Simulation summary

MnCd3O4 (Pmmm), cell parameters taken from MgCd3O4; r²SCAN; lowest optical phonon at the zone centre (negative if imaginary): 92.37 cm⁻¹
Ba2Mn2FeCoP4 (C222), P = 9 GPa; HSE; lowest optical phonon at the zone centre (negative if imaginary): 109.7 cm⁻¹
Li2YBiTe4 (P2/m); r²SCAN; lowest optical phonon at the zone centre (negative if imaginary): 34.21 cm⁻¹; mean electronic relative permittivity: 10.04; long-wavelength refractive index (mean over directions): 3.169
HfTiSe2Te2 (Pm), on the lattice of HfZrSe2Te2; rVV10; lowest optical phonon at the zone centre (negative if imaginary): 51.51 cm⁻¹
SrThBr6 (R-3); GGA-PBEsol; lowest optical phonon at the zone centre (negative if imaginary): 33.12 cm⁻¹; mean electronic relative permittivity: 3.463; long-wavelength refractive index (mean over directions): 1.861; birefringence (extraordinary less ordinary index): 0.008
ZnAsS3 (C2/m), cell parameters taken from ZnPS3; rVV10; lowest optical phonon at the zone centre (negative if imaginary): 36.97 cm⁻¹
NaBaScWO6 (F-43m); GGA-PBEsol; lowest optical phonon at the zone centre (negative if imaginary): -36.78 cm⁻¹; mean electronic relative permittivity: 5.171; long-wavelength refractive index (mean over directions): 2.274; birefringence (extraordinary less ordinary index): 0.000
Ti2AlN (P63/mmc); r²SCAN; lowest optical phonon at the zone centre (negative if imaginary): 108.6 cm⁻¹
Al2SiTe (I-42d); PET-OMat-S (machine-learned potential); lowest optical phonon at the zone centre (negative if imaginary): 72.34 cm⁻¹
NbWO4 (P2/m); rVV10; lowest optical phonon at the zone centre (negative if imaginary): -280.0 cm⁻¹
Cd2Hg2ZnSe5 (Cm), +1.5% biaxial strain in the (001) plane, other dimensions held; PET-OMAD-S (machine-learned potential); lowest optical phonon at the zone centre (negative if imaginary): 24.11 cm⁻¹
rhombohedral perovskite lanthanum aluminum oxide, under uniaxial strain of +2.4% in the [1-100] direction; r²SCAN; lowest optical phonon at the zone centre (negative if imaginary): 46.63 cm⁻¹; mean lattice thermal conductivity at 300 K: 9.642 W/(m K); lattice thermal conductivity across the c axis at 300 K: 9.183 W/(m K); lattice thermal conductivity along the c axis at 300 K: 10.56 W/(m K); mean lattice thermal conductivity at 300 K with a single isotope of each element: 9.649 W/(m K); vs expt.: unstrained LaAlO3 (R-3c): thermal conductivity 9 W/(m K) (295 K), thermal conductivity 11.5 W/(m K) (295 K, dc heated bar)
GaAl5Sb6 (P-4m2); r²SCAN; lowest optical phonon at the zone centre (negative if imaginary): 44.07 cm⁻¹; mean lattice thermal conductivity at 300 K: 41.32 W/(m K); lattice thermal conductivity across the c axis at 300 K: 44.90 W/(m K); lattice thermal conductivity along the c axis at 300 K: 34.14 W/(m K); mean lattice thermal conductivity at 300 K with a single isotope of each element: 42.36 W/(m K)
YCd2PO6 (R-3); r²SCAN; lowest optical phonon at the zone centre (negative if imaginary): 71.20 cm⁻¹; mean electronic relative permittivity: 4.302; long-wavelength refractive index (mean over directions): 2.074; birefringence (extraordinary less ordinary index): -0.057
ScNiCoIn (F-43m); PET-OMat-S (machine-learned potential); lowest optical phonon at the zone centre (negative if imaginary): 153.8 cm⁻¹
Pb2Ti3O8 (C2/m); GGA-PBEsol; lowest optical phonon at the zone centre (negative if imaginary): 73.10 cm⁻¹; mean electronic relative permittivity: 6.386; long-wavelength refractive index (mean over directions): 2.527